Calculations on L10 CoPt (space group P4/mmm) with phonons alone in PBEsol, with the spins held in order, at 300 K yield a phonon-limited resistivity at 300 K of 3.86 μΩ cm and a phonon-limited mean free path of electrons at 300 K of 31.8 nm. As measured, CoPt (ordered face-centred tetragonal, P4/mmm) has a resistivity of 27 μΩ cm (slowly cooled, 23 wt% Co, approximate value).
With Boltzmann equation in r2SCAN, we obtain for Al4BiSb3 (space group R3m) (temperature: 300) a mean lattice thermal conductivity at 300 K by the Boltzmann equation in r2SCAN of 28.10 W/(m K), a lattice thermal conductivity in r2SCAN at 300 K in the worst direction of 17.82 W/(m K), a ratio of the lattice thermal conductivity in r2SCAN at 300 K in the best direction to that in the worst of 1.9, a mean width of the phonons, as a share of their frequency, in r2SCAN at 300 K of 0.2 % and a share of the lattice thermal conductivity that is tunnelling between modes at 300 K by the Boltzmann equation in r2SCAN of 0.57 %.
Calculations on Sc2MoC3 (space group P-3m1) with r²SCAN yield a density of 5.31 g/cm³, an energy above competing phases of 145 meV/atom, a cohesive energy of 6.48 eV/atom and a states at Fermi level of 0.38 per eV per atom.
With HSEsol, we obtain for NaCl-type SnSe a volume of 26.2 Å³ per atom. Measurements on it find a volume of 27.27 Å³/atom (diffraction).